Computed values

Calculations on AlIn$_{2}$P$_{2}$Sb [P3m1, no. 156] with PET-OMAD-S (machine-learned potential) yield a cell volume per atom of 26 Å3/atom.
Calculations on Al$_{2}$PSb [P$\bar{4}$m2, no. 115] with DFT (LDA) yield an E$_{form}$ of -0.3 eV atom⁻¹.
With DFT-PBEsol, we obtain for BAlSb$_{2}$ [P$\bar{4}$m2, no. 115] a theoretical density of 5.004 g/cc, an average nearest-neighbor distance of 2.417 Å, a lattice parameter a of 3.985 Å, a lattice parameter c of 5.879 Å and an average B-site bond length (4 nearest neighbors) of 2.352 Å.
With PET-OMat-S (machine-learned potential), we obtain for CoPtCuAl3 [P4mm] a bulk modulus of 149 GPa.
With DFT (LDA), we obtain for HfNb2N3 [I4/mmm] (remark: doubtful) an average DOS within approximately ±0.2 eV of the Fermi level of 0.392 states/eV per atom.
In the lab, Pd (Fm-3m) shows a volume of 14.71 Å³/atom (diffraction). With BLYP, we obtain for palladium a cell volume per atom of 16 Å3/atom.
Calculations on Zn$_{2}$CdS$_{3}$ [P3m1, no. 156] with AM05 yield a cell volume per atom of 22 Å3/atom.
With DFT-PBE, we obtain for AlB2-type tantalum diboride (remark: doubtful; without LO-TO splitting) an ω$_{max}$(Γ) of 801 1/cm.
With revPBE, we obtain for CoAgAl3 [P3m1] an average DOS within approximately ±0.2 eV of the Fermi level of 0.266 states/eV per atom.
Calculations on Ta$_{2}$HfC$_{3}$ [I4/mmm, no. 139] with DFT-r2SCAN yield an E$_{form}$ of -0.9 eV atom⁻¹.
Calculations on BNO4 [I-4] with r2SCAN+D4 yield a calculated smallest direct gap of 7.283 eV.
With DFT-PBEsol, we obtain for Zn$_{4}$Se$_{3}$O [P$\bar{4}$3m, no. 215] a cell volume per atom of 19 Å3/atom.
With DFT (LDA), we obtain for TlNaO$_{2}$ [R$\bar{3}$m, no. 166] a m$_{h}$* (harmonic average over directions) of 1.057 m0.
With PET-MAD-S 1.6 (machine-learned potential), we obtain for B2 RuZr (under biaxial strain of -1.5% in the (001) plane) a lowest zone-center optical phonon frequency (negative if imaginary) of 176.9 1/cm.
Calculations on BGaAl$_{2}$N$_{4}$ [I$\bar{4}$, no. 82] with PET-OMat-S (machine-learned potential) yield a C$_{44}$ of 192.2 GPa, a Poisson's ratio from the Hill-averaged bulk and shear moduli of 0.225, a Vickers hardness (empirical model) of 22.00 GPa, a longitudinal sound velocity v$_{l}$ (polycrystalline) of 9.967 km s⁻¹, a transverse wave speed c$_{T}$ in a polycrystalline solid of 5.941 km s⁻¹ and a θ$_{D}$ from elastic constants of 921.8 K.
Calculations on Y2C [R-3m] (+4.5% biaxial strain in the (0001) plane, other dimensions held) with PET-OMat-S (machine-learned potential) yield an E(ε) − E(0) of 46.56 meV atom⁻¹ and an average in-plane normal stress (+ tensile, − compressive) of 6.818 GPa.